Simulation summary

| formula | symmetry | case | expt. | method | remark | result |
|---|---|---|---|---|---|---|
| IBr3 | P-1 | at 2 GPa | - | HSE06+D3 | - | computed E_gap 1.91 eV |
| hafnium tantalum tungsten silicide HfTaW2Si2 | Fmm2 | - | - | r2SCAN | - | N(E) within ~0.2 eV of E_F 0.673 states/eV per atom; Drude plasma energy ħω_p averaged over directions 4.193 eV; direction-averaged ρλ 11.93 10⁻¹⁶ Ω m² |
| ScAgZnAl | F-43m | - | - | BEEF-vdW | - | N(E) within ~0.2 eV of E_F 0.316 states/eV per atom; ⟨v_F⟩ 7.603 10⁵ m/s; Drude plasma energy ħω_p averaged over directions 5.415 eV; direction-averaged ρλ 12.94 10⁻¹⁶ Ω m² |
| iron iridium germanide FeIr4Ge3 | P4/mmm | - | - | PET-OMat-S (machine-learned potential) | doubtful: the cell is unstable against strain in DFT | elastic stiffness c11 147.8 GPa; elastic stiffness c12 310.5 GPa; elastic stiffness c13 130.1 GPa; elastic stiffness c33 377.9 GPa; elastic stiffness c44 20.67 GPa |
| Ta-W compound TaW4 | I4/m | - | - | optB88-vdW | - | formation energy -0.08 eV per atom |
| hafnium zirconium tantalum silicide Hf2ZrTaSi2 | Fmm2 | - | - | optB86b-vdW | - | volume 17.9 Å³/atom |
| Rb5CuSbAs | R3m | - | - | HSE06 | - | D_calc 3.749 g/cm^3; avg. NN distance r_NN 3.166 Å; unit-cell edge length a 6.109 Å; lattice constant c 28.27 Å; mean distance between the Rb site and its first-shell neighbors 4.076 Å |
| TaMo8 | I4/mmm | +2.25% shear strain between [001] and [100] | - | PBEsol | - | min. optical phonon freq. at Γ (imag. as negative) 127.2 cm⁻¹ |
| Fe3PbSi2 | P-6m2 | - | - | HSE06 | without LO-TO splitting | highest Γ-point phonon frequency 324 cm⁻¹ |
| Sr2CaSnTe2Se2 | P2/m | - | - | LDA (VWN) | doubtful: it includes the strain energy of another functional's geometry | mixing enthalpy with respect to P2/m Sr2CaSnTe4 and P2/m Sr2CaSnSe4 47.41 meV per atom |
| ordered Ga0.5Al0.5Bi | I-42d | - | - | PBEsol | - | bulk modulus B_0 42 GPa |
| ordered Si0.5Ge0.125Sn0.375 | P2 | - | - | HSE06 | - | formation energy 0.14 eV per atom |
| Zr-Mo-Rh compound Zr2MoRh | Fm-3m | - | - | optB88-vdW | - | N(E) within ~0.2 eV of E_F 0.754 states/eV per atom; ⟨v_F⟩ 4.123 10⁵ m/s |
| BN | Fmm2 | +2% biaxial strain in the (010) plane, other dimensions held | unstrained BN (hexagonal, P63/mmc): band gap 6.4 eV (approximate) | rMGGAC | - | computed E_gap 4.16 eV |
| Mo-Cu compound Mo5Cu | P4/mmm | - | - | r2SCAN | - | D_calc 10.02 g/cm^3; avg. NN distance r_NN 2.678 Å; unit-cell edge length a 3.196 Å; lattice constant c 8.813 Å; Mo-site bond length averaged over the 14 nearest neighbours 2.883 Å |
| WC-type ZrS | P-6m2 | -1% biaxial strain in the (10-10) plane | unstrained ZrS (P4/nmm): volume 19.88 Å³/atom (diffraction) | PET-OMAD-S (machine-learned potential) | - | volume 17.0 Å³/atom |
| Sn2SiGe3 | P3m1 | - | - | r2SCAN+rVV10 | - | N(E) within ~0.2 eV of E_F 0.032 states/eV per atom |
| ordered CsO4I0.5Br0.5 | I-4m2 | +0.5% biaxial strain in the (001) plane | - | HSE06 | - | computed E_gap 4.64 eV |
| In4Al3NP6 | R3m | - | - | SevenNet-0 (machine-learned potential) | - | min. optical phonon freq. at Γ (imag. as negative) -146.7 cm⁻¹ |
| Sr2SnO4 | P21/m | at 4 GPa | Sr2SnO4 (Cmce) at ambient pressure: optical gap 4.6 eV (roughly, at an unstated temperature, by optical absorption) | LDA | - | computed E_gap 2.52 eV |
| PbBrI | P21/m | -2% biaxial strain in the (100) plane | - | HSE06 | - | computed E_gap 3.21 eV |
| KHg2BSe2S2 | Pmn21 | - | - | PBEsol | - | bulk modulus B_0 40 GPa |
| barium tin sulfide BaSnS2 | Pm | - | - | PET-OMAD-S (machine-learned potential) | - | bulk modulus B_0 39 GPa |
| Sr2Zn3Al5 | P-4m2 | - | - | r2SCAN | - | formation energy -0.29 eV per atom |